DFT (LDA) run on Pt3NiAl4 (R3, no. 146), +0.5% (0001) biaxial strain finished: computed electronic band gap = 0.00 eV
rev-vdW-DF2 run on ZrWS4 (P2/m, no. 10), under an applied pressure of 1.5 GPa finished: DOS within ~0.2 eV of E_F = 0.513 states/eV per atom
SevenNet-0 (machine-learned potential) run on ZrSn2GeO8 (I-4) finished: E_form = -2.01 eV atom⁻¹
DFT (PBEsol) run on Ti4AlSi3 (Pm), -2.4% biaxial strain in the (010) plane finished: computed electronic band gap = 0.00 eV
DFT (PBE) run on Y3Cr2Si3 (Cmcm, no. 63) finished: maximum spin magnetic moment on a single atom = 2.390 μB
PBE+U run on GdAu2Ga2 (P4/nmm, no. 129) finished: magnetic moment = 0.00 Bohr magnetons per atom
DFT (PBEsol) run on CsCuCl3 (C222_1, no. 20) finished: cell volume per atom = 25.7 Å³ per atom; vs experimental value: CsCuCl3 (P6122): volume 26.94 Å³/atom (diffraction)
revPBE run on Pb2TiSnO6 (I4mm, no. 107) (remark: doubtful: it includes the strain energy of another functional's geometry) finished: E_form = -1.64 eV atom⁻¹
DFT (PBEsol) run on MgZnO2 (P3m1), +3% biaxial strain in the (0001) plane finished: effective mass of electrons = 0.24 m_0
GW (G0W0 from PBEsol) run on Ge3C5 (P-43m, no. 215) finished: computed electronic band gap = 1.85 eV
PET-OMat-S (machine-learned potential) run on In6AlP4As3 (R3m, no. 160) finished: cell volume per atom = 26.9 Å³ per atom
DFT (PBEsol) run on Ag2LaNdO4 (I-4m2, no. 119) finished: density = 7.457 g/cm³, average nearest-neighbor distance = 2.356 angstrom, cell length a = 4.604 angstrom, cell parameter along the c axis = 11.83 angstrom, average distance from the Ag site to its 4 nearest neighbors = 2.367 angstrom
DFT (PBEsol) run on CoPtAl (P3m1, no. 156) finished: cell volume per atom = 13.0 Å³ per atom
DFT (PBEsol) run on Fe7Ir (P-6m2), at 4 GPa finished: DOS within ~0.2 eV of E_F = 1.192 states/eV per atom
DFT (r2SCAN) run on β-Ti3Au (Pm-3n) finished: E_form = -0.40 eV atom⁻¹
DFT (LDA) run on TiSiC2 (P3m1, no. 156), +1.5% (0001) biaxial strain finished: effective mass of electrons = 0.85 m_0
PBE+U run on Eu2Sm9Fe4In9 (Cmmm, no. 65) finished: cell length a = 14.70 angstrom, b lattice parameter = 22.02 angstrom, cell parameter along the c axis = 3.836 angstrom
DFT (PBE) run on GeBiSbSe4, two-dimensional structure (remark: doubtful) finished: EA = 5.53 eV
r2SCAN+rVV10 run on Mo4O5 (I4/m, no. 87), at the lattice parameters of Ti4O5 finished: DOS within ~0.2 eV of E_F = 0.478 states/eV per atom
PBE+D3(BJ) run on CuPt-ordered InGaP2 (R3m) finished: lowest optical-branch frequency at the BZ center (negative for an imaginary mode) = 60.10 1/cm
PBE+D3(BJ) run on WMoS3Te (P3m1, no. 156), -3% (0001) biaxial strain (remark: doubtful) finished: m_h* (harmonic average over directions) = 1.261 m_0
MACE-MPA-0 (machine-learned potential) run on InB5N4P2 (Cm, no. 8) (remark: doubtful: it includes the strain energy of another functional's geometry) finished: E_form = -0.25 eV atom⁻¹
SevenNet-l3i5 (machine-learned potential) run on ZnSc2O4 (Fd-3m) finished: K_0 = 144 GPa
GFN1-xTB (tight binding) run on Mo3TaS6Se2 (P3m1, no. 156), -4.5% (0001) biaxial strain (remark: doubtful: it relaxed to a cell whose proportions differ from the given one's by over 8%) finished: cell volume per atom = 16.6 Å³ per atom
DFT (PBEsol) run on Mo6PbS8 Chevrel phase, +1.2% (0001) biaxial strain finished: cell length a = 9.190 angstrom, cell parameter along the c axis = 11.37 angstrom, density = 6.224 g/cm³, average nearest-neighbor distance = 2.422 angstrom, shortest Mo nearest-neighbour distance = 2.373 angstrom, longest Mo bond length in the first coordination shell = 2.741 angstrom; vs experimental value: unstrained Mo6PbS8 (Chevrel, R-3): density 6.18 g/cm³; unstrained Mo6PbS8 (R-3): a = 9.2, c = 11.43 Å
SevenNet-0 (machine-learned potential) run on Cu2NbSbO6 (R-3, no. 148) finished: cell volume per atom = 11.6 Å³ per atom
PBE+D3(BJ) run on WMoS2Se2 (Pm, no. 6), -4.5% (001) biaxial strain finished: longest W bond length in the first coordination shell = 2.514 angstrom, lattice strain perpendicular to the (001) planes = 2.507 %
DFT (PBEsol) run on ScGaAl2O6 (R3), +0.5% uniaxial strain along [0001] finished: cell volume per atom = 9.5 Å³ per atom
DFT (PBEsol) run on ordered Hf0.5Zr0.5N (P-6m2, no. 187) finished: E_form = -1.89 eV atom⁻¹
DFT (LDA) run on NbMoN2 (P-3m1, no. 164), uniaxial [0001] strain of +3% finished: cell volume per atom = 10.2 Å³ per atom
DFT (r2SCAN) run on EuZrO2Cl2 (P4mm, no. 99) finished: computed electronic band gap = 0.00 eV
DFT (PBEsol) run on WTi3C4 (R-3m, no. 166) finished: DOS within ~0.2 eV of E_F = 0.272 states/eV per atom